HSE06 predicts that Hf2Pt3Al in No. 166 has a frequency of the lowest Γ-point optical mode (negative values denote imaginary frequencies) of -43.59 cm⁻¹.
PBEsol+DMFT predicts that MoB4 in No. 194 has a largest long-lived d-shell local moment in the paramagnetic state of 0.000 μB, a largest instantaneous d-shell moment m_inst of 1.712 μB and a m*/m_band of 1.046.
PBEsol gives NaBaLaBr6 in No. 143 a frequency of the lowest Γ-point optical mode (negative values denote imaginary frequencies) of 51.75 cm⁻¹, a mean high-frequency relative permittivity of 4.103, an isotropically averaged refractive index n(λ → ∞) of 2.026 and a Δn (n_e − n_o) of 0.053.
r2SCAN+SOC gives Nb2Pd3 in No. 71 (-3% uniaxial strain along [010]) a volume of 15.8 Å3/atom.
optPBE-vdW predicts that Sc2Co3Ga in R-3m has a density of electronic states g(E) within roughly 0.2 eV on either side of the Fermi level of 1.206 states/eV per atom.
PBEsol gives Rb2LaScS4 in No. 10 (remark: doubtful) an effective mass of electrons of 0.67 m_0.
r2SCAN+SOC predicts that SrRhGe3 in No. 107 (at 7.5 GPa) has a volume of 18.7 Å3/atom.
HSE06 gives YScAu2Ga2 in No. 164 a density of electronic states g(E) within roughly 0.2 eV on either side of the Fermi level of 0.279 states/eV per atom.
LDA gives CsLiZnO2 in No. 119 (remark: without LO-TO splitting) a maximum zone-center phonon frequency (no LO-TO splitting) of 541 cm⁻¹.
PBEsol gives AlB4N4P in R3m (+1.2% shear strain between [11-20] and [1-100]) (remark: without LO-TO splitting) a maximum zone-center phonon frequency (no LO-TO splitting) of 1113 cm⁻¹.
HSE06 predicts that Mn2OSe in No. 156 (at 1 GPa) has a volume of 19.0 Å3/atom.
In experiments on ZrS3 (P21/m), the band gap is 1.91 eV. ωB97X predicts that ZrS3 in No. 11 has a calculated bandgap energy of 6.68 eV.
PBEsol gives Au2AgIn2Sn in No. 115 (remark: without LO-TO splitting) a maximum zone-center phonon frequency (no LO-TO splitting) of 152 cm⁻¹.
In the lab, unstrained VO2 (monoclinic) shows a band gap of 0.7 eV (semiconducting phase below 67 C). HSE06 predicts that paramontroseite VO2 (+2.4% biaxial strain in the (010) plane, other dimensions held) (remark: doubtful) has a calculated bandgap energy of 1.18 eV.
r2SCAN gives Ni2Cu2Al in No. 139 (-2% biaxial strain in the (001) plane) an ε_zz (z normal to the (001) plane) of 3.946 %.
HSE06 gives Li2O in No. 136 (+1% biaxial strain in the (001) plane) a calculated direct gap E_g,dir of 5.036 eV.
PBEsol gives In2Al2NAs3 in No. 115 a frequency of the lowest Γ-point optical mode (negative values denote imaginary frequencies) of 55.97 cm⁻¹.
WC gives MgCdZn4S6 in P3m1 (remark: doubtful: it includes the strain energy of another functional's geometry) a formation energy from the elements of -0.87 eV/atom.
PET-OMAD-S (machine-learned potential) gives Li3BiTe4 in No. 65 a formation energy from the elements of -0.55 eV/atom.
PBEsol predicts that Sn2TaNbO7 in No. 8 (+2% uniaxial strain along [001]) has a frequency of the lowest Γ-point optical mode (negative values denote imaginary frequencies) of 51.17 cm⁻¹, a mean high-frequency relative permittivity of 6.511 and an isotropically averaged refractive index n(λ → ∞) of 2.552.
In the lab, unstrained SiC (3C (zinc blende), F-43m) shows a highest zone-centre phonon of 797.5 cm⁻¹ (292 K, FTIR reflectance). EDIP (force field) gives 3C-SiC in No. 216 (-0.5% biaxial strain in the (111) plane) (remark: without LO-TO splitting) a maximum zone-center phonon frequency (no LO-TO splitting) of 1100 cm⁻¹.
PET-OMAD-S (machine-learned potential) predicts that zircon-type ScPO4 in I41/amd has a mean κ_lat (T = 300 K) of 16.26 W/(m·K), a lattice thermal conductivity κ_⊥ (normal to c) at room temperature of 13.02 W/(m·K), a c-axis phonon thermal conductivity κ_ph at room temperature of 22.75 W/(m·K) and an isotropic average of the lattice thermal conductivity tensor at room temperature in the absence of isotopic disorder of 16.29 W/(m·K).
M08-HX gives full-Heusler Ba2AuSb (+4.5% biaxial strain in the (001) plane, other dimensions held) a calculated direct gap E_g,dir of 3.152 eV.
PBEsol gives K2Al2Se3S in P1 a highest Γ-point phonon frequency of the simulation cell of 475.4 cm⁻¹ and a mixing enthalpy with respect to C2 KAlS2 and C2 KAlSe2 of 3.928 meV/atom.